First-principles data

Formula	Space group	Method	Result	measured
HfNb2S2	I4mm	MS2	formation energy per atom -0.98 eV atom⁻¹	-
sudburyite (PdSb)	P63/mmc	r2SCAN+rVV10	magnetic moment 0.00 μB per atom	-
α-MnMoO4-type CrVO4	-	r2SCAN+DMFT at 600 K, paramagnetic	largest equal-time local moment along one axis in DMFT 3.02 μB; maximum single-axis long-lived local moment of the paramagnetic phase from DMFT 2.86 μB; PM-phase electronic gap within DMFT 2.4 eV	CrVO4 (Cmcm): optical gap 2.62 eV (from a Tauc plot for direct transitions, at room temperature, by optical absorption, on a pressed polycrystalline pellet)
Ti2SnO4	P21	r2SCAN+U+rVV10	cell volume per atom 13.1 A^3/atom	-
Sn3BN5	Pbam	r2SCAN meta-GGA	formation energy per atom -0.14 eV atom⁻¹	-
Nb8Ge	Fmmm	r2SCAN meta-GGA	formation energy per atom -0.08 eV atom⁻¹	-
ordered NiHf0.5Zr0.5S3	P312	r2SCAN meta-GGA	calculated density 5.09 g/cm^3; ΔE vs. competing phases 85 meV atom⁻¹; cohesive energy (E_coh) 5.10 eV atom⁻¹	-
WTeSe	Cm	r2SCAN+rVV10	formation energy per atom -0.33 eV atom⁻¹	-